According to DFT-PBEsol, AlSnS2 [I4/mcm] has an atomic volume of 23.0 Å³ per atom.
According to MS2, MgCu2GeO4 [I-4] (remark: doubtful: it includes the strain energy of another functional's geometry) has an E_f of -1.43 eV/atom.
At the DFT-PBEsol level, Hf5ZrGa2N2 [Amm2] (at the lattice parameters of ZrV5Ga2N2) (remark: without LO-TO splitting) shows a maximum zone-center phonon frequency (no LO-TO splitting) of 770 cm-1.
According to WC, Ba2Zn2GeSn [P-6m2] has a density of states within about 0.2 eV of the Fermi energy of 0.235 states/eV per atom.
At the DFT-HSE06 level, orthorhombic PtGe (under biaxial strain of +1.5% in the (100) plane) shows a density of states within about 0.2 eV of the Fermi energy of 0.201 states/eV per atom, an elastic strain energy of 5.219 meV per atom and a ⟨σ_∥⟩ (tension positive) of 3.471 GPa.
At the DFT-HSE06 level, SnS2 [Fd-3m] (remark: without LO-TO splitting) shows a maximum zone-center phonon frequency (no LO-TO splitting) of 328 cm-1. In experiments on SnS2 (P-3m1), the highest zone-centre phonon is 339 cm⁻¹ (single crystal, room-temperature far-infrared reflectivity).
According to DFT-r2SCAN, Fe5Ge [Cmmm] has an E_f of -0.03 eV/atom.
At the r2SCAN+D3(BJ)-ATM level, BrF5 [Cmc21] shows a theoretical bandgap energy of 4.21 eV.
At the r2SCAN+D3(BJ)-ATM level, Sn3GeS2Se6 [P3m1] shows a theoretical direct band gap of 0.678 eV.
At the DFT-PBEsol level, Sr2Cu2SSeF2 [P4mm] shows a stiffness matrix element C33 of 94.43 GPa, a stiffness matrix element C44 of 39.09 GPa, a Hill-averaged Poisson ratio of 0.289, an isotropic aggregate V_P of 4.614 km/s, a polycrystalline shear wave velocity of 2.513 km/s and a Debye characteristic temperature from elastic data of 325.1 K.
According to DFT-PBEsol, CsAuTe3 [C2/c] (remark: doubtful) has a mean clamped-ion dielectric constant of 16.73 and a n_avg (long-wavelength limit, mean over directions) of 4.090.
According to DFT-r2SCAN, NaCuC2 [P4/mmm] (ε_biax = +2% in the (110) plane, all other strains zero) has an elastic strain energy of 9.980 meV per atom and a ⟨σ_∥⟩ (tension positive) of 4.427 GPa.